First-principles data

β-Si3N4 (#176), +0.75% [0001] uniaxial strain
functional: PET-OMAD-S+D3(BJ) (machine-learned potential)
volume: 10.4 Å³ per atom
experiment: unstrained Si3N4 (P63/m): volume = 10.40 Å³/atom (295 K, diffraction)